VGaCo<sub>2</sub> (P4/mmm, #123); LDA (remark: doubtful); volume: 11.2 Å^3/atom [expt.: VGaCo2 (Fm-3m): volume 12.08 Å³/atom (diffraction)]
GaAl<sub>3</sub>As<sub>2</sub>Sb<sub>2</sub> (Cm, #8); r²SCAN; volume: 26.0 Å^3/atom
BaAl<sub>2</sub>O<sub>4</sub> (C2, #5); SCAN+rVV10 (remark: doubtful); volume: 14.7 Å^3/atom [expt.: BaAl2O4 (P6322): volume 14.82 Å³/atom (diffraction)]
Sc2CoAl8 (P4/mmm); GGA-PBEsol; volume: 16.2 Å^3/atom
MnAlF<sub>5</sub> (Immm, #71), +0.8% (100) biaxial strain; CHGNet 0.3.0 (machine-learned potential); volume: 12.9 Å^3/atom [expt.: unstrained MnAlF5 (Cmcm): volume 12.03 Å³/atom (diffraction)]
CdHgS<sub>2</sub> (P-4m2, #115), m/n superlattice, m = 3, n = 3; r²SCAN; volume: 25.7 Å^3/atom
WTiN (C2/m, #12); r²SCAN; volume: 12.1 Å^3/atom
Ge2NiF6 (P-3); r²SCAN+rVV10 (remark: doubtful); volume: 13.5 Å^3/atom